Calculated properties

As measured, unstrained SiC (3C, F-43m) has a band gap of 2.39 eV (298 K). Calculations on 3C-SiC (space group F-43m) (+5.4% shear strain between [001] and [110]) with PBE+D2 yield a calculated VBM–CBM gap of 1.02 eV.
As measured, unstrained AlP (F-43m) has a smallest direct gap of 3.62 eV. Calculations on zinc-blende AlP (space group F-43m) (+2% uniaxial strain along [111]) with PBE yield a calculated lowest direct bandgap of 3.045 eV.
With PET-OMAD-S (machine-learned potential), we obtain for AlYN2 (space group P3m1) (at 6 GPa) a lowest ω_opt(Γ) (< 0 if imaginary) of 166.9 cm⁻¹.
With r2SCAN, we obtain for AuLaGe (space group P6_3mc) (remark: doubtful) a density of states within about 0.2 eV of the Fermi energy of 0.203 states/eV per atom.
With MACE-MPA-0 (machine-learned potential), we obtain for NbSiC2 (space group P3m1) an elastic stiffness coefficient c44 of 41.76 GPa, a ν_VRH of 0.347, a longitudinal wave speed c_L in a polycrystal of 6.439 km s⁻¹, a polycrystalline shear wave velocity of 3.116 km s⁻¹ and an elastic Debye temperature θ_D of 448.2 K.
Experimentally, InCl (P213) has a volume of 29.56 Å³/atom (diffraction). Calculations on InCl (space group Fm-3m) with PET-OMat-S (machine-learned potential) yield a V/N of 33.8 Å³/atom.
When InNaS2 (R-3m) is measured, the band gap is 2.3 eV. Calculations on InNaS2 (space group C2/m) with HSE06@PBE yield a calculated VBM–CBM gap of 2.76 eV.
Calculations on VNaCs2Cl6 (space group Fm-3m) with r²SCAN+rVV10 yield a magnetization M of 0.20 μ_B/atom.
With PBEsol, we obtain for Ga2PSb (space group P3m1) (on the lattice of In2PSb) a mean nearest-neighbor separation of 2.596 angstrom and an average distance from the Ga site to its 4 nearest neighbors of 2.688 angstrom.
Calculations on PbHg2 (space group P6/mmm) with PBEsol yield an elastic Debye temperature θ_D of 79.01 K.
With PBEsol, we obtain for Sr2NBr (strontium nitride bromide) (space group R-3m) a mean long-wavelength refractive index of 2.268.
Calculations on ordered Cd0.5Zn0.5Se (space group P3m1) with PET-OMAD-S (machine-learned potential) yield a V/N of 25.2 Å³/atom.